Experiment gives InP (P63mc) a band gap of 1.42 eV (nanostructure, 300 K, photoluminescence).
Task: estimate the PBE result for the (10-10) surface of wurtzite InP in P63mc (3.6 Å film).
Answer: calculated bandgap energy 1.8 eV

Task: estimate the PBEsol result for HfTi2N3 in No. 164.
Answer: lattice parameter a 3.059 Å, lattice parameter c 7.423 Å, calculated density 8.732 g/cm^3, mean nearest-neighbour distance 2.143 Å and minimum interatomic distance 2.118 Å

In the lab, CdF2 (fluorite, Fm-3m) shows an electron affinity of 4 eV (single crystal, photoemission yield).
Q: What does PBE give for the (111) fluorite CdF2 surface in No. 225 (19.0 Å film)?
A: The electron affinity χ is 5.2 eV.

Q: What does PBE0@PBE give for the (110) Zn3SO2 surface in No. 36 (5.2 Å film)?
A: The calculated bandgap energy is 4.1 eV.

Q: What does PET-MAD-S 1.6+D3(BJ) (machine-learned potential) give for Sb6SSe4Te4 in Cm (remark: without LO-TO splitting)?
A: The maximum zone-center phonon frequency (no LO-TO splitting) is 194 1/cm.

Task: estimate the HSE06@PBE result for the (001) MgF2 surface in No. 205 (9.9 Å film).
Answer: electron affinity χ 2.1 eV

Task: estimate the PBEsol result for YAlSc2In2N6 in No. 5.
Answer: effective mass of electrons 0.48 m₀

Task: estimate the revPBE result for the (100) YTiGe surface in No. 129 (10.0 Å film).
Answer: workfunction 2.9 eV

Experimentally, CdO (Fm-3m) has a bulk modulus of 147 GPa (powder, high-pressure X-ray diffraction).
Task: estimate the PBEsol result for CdO in Fm-3m.
Answer: K_0 146 GPa

Q: What does LDA give for Sc2Ge2Se3S2 in P-3m1?
A: The ΔE_f is -1.1 eV/atom.

Task: estimate the PBEsol result for substitutional tungsten on the niobium site (WNb) in TaNb2CN2 in No. 187 (1 in 8).
Answer: lattice parameter a 2.952 Å, lattice parameter c 8.561 Å, mean dopant–neighbour distance over the 6 closest atoms 2.206 Å and volume change per atom -0.698 %

Q: What does PBE give for substitutional bismuth on the silicon site (BiSi) in sinoite (Si2N2O) (8.33% Bi)?
A: The lattice parameter a is 9.215 Å, the cell parameter along the b axis is 5.608 Å, the lattice parameter c is 4.971 Å, the mean dopant–neighbour distance over the 4 closest atoms is 2.164 Å and the volume change per atom is 4.552 %.

Task: estimate the PBEsol result for the (11-20) ScZnAlO4 surface in No. 160 (4.8 Å film).
Answer: ionisation energy 5.8 eV

Q: What does PW91 give for In4PSb2As in Pm (remark: doubtful: it includes the strain energy of another functional's geometry)?
A: The mixing enthalpy with respect to Pmm2 In4PSb3 and Pmm2 In4PAs3 is 4.302 meV atom⁻¹.

Q: What does PBE give for substitutional arsenic on the sulfur site (AsS) (7-fold site) in Cs2S3 in No. 36 (8.33% As)?
A: The total spin magnetic moment of the cell is 1 μB and the largest atomic spin magnetic moment is 0.698 μB.

Q: What does r2SCAN give for substitutional boron on the carbon site (BC) in NbMo2CN2 in No. 156 (1 in 4)?
A: The substitution energy is 0.1 eV.

Q: What does PBE give for a (001) film of TiAl4 (about 10 Å thick ({310} on the underlying cubic axes), with Pt for the outermost Al)?
A: The workfunction is 4.7 eV.

Task: estimate the PBEsol result for the (010) surface of HfZrTiN3 in Imm2 (4.4 Å film).
Answer: workfunction 2.7 eV

Q: What does PBE give for the (11-20) InScNBi surface in No. 156 (5.3 Å film) (remark: doubtful: the cells may differ in a second way, such as a distortion that only some of them made, so their differences needn't come from the stated change)?
A: The mean nearest-neighbour distance is 2.354 Å, the distance between the top and bottom atomic planes of the slab is 5.916 Å and the minimum interatomic distance is 2.014 Å.

Q: What does PET-MAD-S 1.6 (machine-learned potential) give for substitutional aluminum on the silicon site (AlSi) (site 1 of 3) in ordered Ge0.625Si0.375 in No. 160 (1 in 12)?
A: The substitution energy is 0.1 eV.

Task: estimate the LDA result for the (010) surface of Ga3AlN4 in Cm (7.9 Å film) (remark: doubtful: it includes the strain energy of another functional's geometry).
Answer: E_surf 2.2 J m⁻²

Q: What does LDA give for a neutral nitrogen antisite on the phosphorus site (NP) in B2NP in No. 156 (36-atom cell)?
A: The calculated largest gap near E_F is 0.671 eV and the calculated energy of the lowest unoccupied state relative to the highest occupied state is 0.671 eV.

Q: What does PBE+D4 give for the (001) ordered In0.5Ga0.5Bi surface in No. 115 (19.0 Å film) (remark: doubtful: the k-mesh, or the interpolation on it, may be too coarse)?
A: The workfunction is 4.3 eV.

As measured, the (001) surface of Ni (Fm-3m) has a work function of 5.22 eV ((001) face).
Q: What does PBE give for the (001) fcc Ni surface (13.9 Å film)?
A: The workfunction is 4.9 eV.